Calculated properties

Calculations on Ta2MoSi2C5 (P3m1) with PET-MAD-S 1.6 (machine-learned potential) yield a formation enthalpy of 0.05 eV/atom.
With PBEsol+DMFT, we obtain for germanium incorporated on the niobium sublattice in Cu3Nb2O8 (P-1) (1 in 4) (remark: not the ground state; doubtful: the run may have ended in a false, metastable or unconverged electronic or spin state) a maximum dynamically screened moment of a d shell in the paramagnetic state of 0.938 Bohr magnetons and a largest instantaneous d-shell moment m_inst of 0.997 Bohr magnetons.
Calculations on Fe2In3GaSe8 (C2) with DFT-PBEsol yield a cell volume per atom of 25.8 Å³ per atom.
With MS0, we obtain for the (100) surface of Cr2As (P4/nmm) (7.0 Å film) (remark: doubtful) an electron work function of 4.20 eV.
Experimentally, CoC4N6 (Pnnm) has a = 5.975, b = 7.043, c = 7.404 Å (123 K, diffraction, on the paper's own axes). With DFT-PBEsol, we obtain for alpha-CoC4N6 a lattice parameter along the a axis of 6.685 Å, a length of lattice vector b of 6.696 Å and a length of lattice vector c of 7.022 Å.
Calculations on zinc incorporated on the gallium sublattice in a sheet of In3GaSe3S (1 in 4) with WC yield an IP of 5.57 eV.
With DFT (LDA), we obtain for neutral antisite sulfur on the mercury sublattice (next to 2 Cl) in K2Hg2SO3Cl4 (P21/m) (24-atom cell, from the pure elements) a formation enthalpy of 2.31 eV.
With DFT-PBEsol, we obtain for Al substituting for Zn in ZnReF6 (R-3) (1 in 4) an energy of substitution of -2.34 eV.
With DFT-PBEsol, we obtain for manganese incorporated on the titanium sublattice (6-fold site) in Ti2Ni (Fd-3m) (1 in 16) a lattice parameter along the a axis of 11.07 Å, an average bond length at the dopant site (6 nearest neighbors) of 2.382 Å and a relative variation of the volume per atom of -2.043 %.
Calculations on Bi substituting for Pd (11-fold site) in Pd2Ge (P31m) (1 in 18) with hybrid DFT (HSE06) yield a DOS within ~0.4 eV of E_F of 0.186 states/eV per atom.
With DFT-PBEsol, we obtain for PtPd5 (P-6m2) a DOS within ~0.2 eV of E_F of 2.240 states/eV per atom, a G_H of 49.19 GPa, an E_VRH of 137.2 GPa, an elastic stiffness constant C11 of 310.1 GPa, an elastic stiffness constant C12 of 199.0 GPa and an elastic stiffness constant C13 of 153.1 GPa.
With r²SCAN+SOC, we obtain for Au2AgAl (P4/mmm) a DOS within ~0.4 eV of E_F of 0.267 states/eV per atom.
Calculations on Zn2Sn2P3Sb (C2) with DFT-PBEsol yield a bulk modulus K of 65 GPa.
Calculations on In7SnAs5Sb (P1) (far pair) with r²SCAN+rVV10+SOC yield a calculated E_LUMO − E_HOMO of 0.000 eV.
With HISS, we obtain for manganese incorporated on the niobium sublattice in NbW2Ge2Si4 (Fmm2) (1 in 4) a DOS within ~0.4 eV of E_F of 0.129 states/eV per atom.
Calculations on a sheet of HfTaV2S8 (P2/m) (2 layers) with r²SCAN+D3(BJ) yield a ⟨d_NN⟩ of 2.416 Å, a thickness between the outermost atoms of 8.745 Å and a mean interlayer distance of 5.780 Å.
Calculations on Ga substituting for Si in a sheet of SiS2 (6.25% Ga) with r²SCAN+rVV10 yield an electron work function of 6.62 eV.
With HISS, we obtain for a (110) film of MgF2 (about 10 Å thick, with Br for the outermost F) an E_vac − E_CBM of 3.08 eV.
With DFT (LDA), we obtain for Ag substituting for Cu in CuSn2S4 (I41/amd) (1 in 4) a DOS within ~0.4 eV of E_F of 0.379 states/eV per atom.
With DFT (r2SCAN), we obtain for a neutral tellurium monovacancy (6-fold site) in Te2Se (R3m) (48-atom cell, Te-rich) (remark: doubtful: it includes the strain energy of another functional's geometry) a formation enthalpy of 0.54 eV.
With rigid-ion Morse (force field), we obtain for the Mg5ZnO6(1 1 0) surface (P-4m2) (11.9 Å film) a γ_surf of 0.85 J/m2.
Calculations on iron incorporated on the iridium sublattice in half-Heusler ZrIrAs (1 in 8) with PBEsol+U yield a net spin magnetic moment per cell of 1.073 Bohr magnetons and a largest on-site spin moment of 2.050 Bohr magnetons.
With DFT-PBEsol, we obtain for the Ta6V7(10-11) surface (R-3m) (4.3 Å film) an electron work function of 4.19 eV.
Calculations on a sheet of SiSSe (P21/c) (2 layers) with vdW-DF-cx yield a calculated band gap of 2.92 eV.